Simulation summary

LDA run on TaRh2Ru in P4/mmm finished: average volume per atom = 14.0 A^3/atom
HSE03 run on tetragonal magnesium copper phosphide (MgCu4P2) in P4_2/mnm, -0.8% biaxial strain in the (001) plane finished: average volume per atom = 13.8 A^3/atom
TM run on rhombohedral MgGa2 intermetallic in R-3m finished: average volume per atom = 20.6 A^3/atom; vs lab value: MgGa2 (P63/mmc): volume = 19.01 Å³/atom (diffraction)
PBEsol run on AgTl2AsS2 in I-4m2, at 1 GPa finished: average volume per atom = 26.2 A^3/atom
PBEsol+U run on orthorhombic beryllium lead sulfide (BePbS2) in Pmc2_1 finished: average volume per atom = 22.4 A^3/atom
MACE-MPA-0+D3(BJ) (machine-learned potential) run on rhombohedral bismuth sulfide (Bi2S3) in R-3c finished: average volume per atom = 27.1 A^3/atom; vs lab value: Bi2S3 (Pnma): volume = 25.36 Å³/atom (diffraction)
optB88-vdW run on orthorhombic NbRuRhCu intermetallic in Pmmm finished: average volume per atom = 14.4 A^3/atom
r2SCAN+rVV10 run on tetragonal Nb2PtNi intermetallic in I4/mmm finished: average volume per atom = 15.0 A^3/atom